Computed values

We ran r2SCAN meta-GGA on low-temperature Al$_{11}$Mn$_4$ (no spin) and found that its ρ is 4.19 g/cc, its cohesive energy of the solid is 3.66 eV/atom and its DOS(E$_F$) is 0.427 per eV per atom. We ran GGA-PBE on MnCoGd$_2$O$_6$ [#14] and found that its formation enthalpy is -2.43 eV/atom. When rock-salt CaO [Fm-3m] (start: HSE06) is calculated with GW (G0W0 from HSE06), the theoretical energy gap is 6.88 eV. As measured, it has an optical gap of 6.9 eV (at an unstated temperature). We ran r2SCAN+rVV10 on chromium(III) arsenite [#62] and found that its shear elastic modulus is 103 GPa and its E is 256 GPa.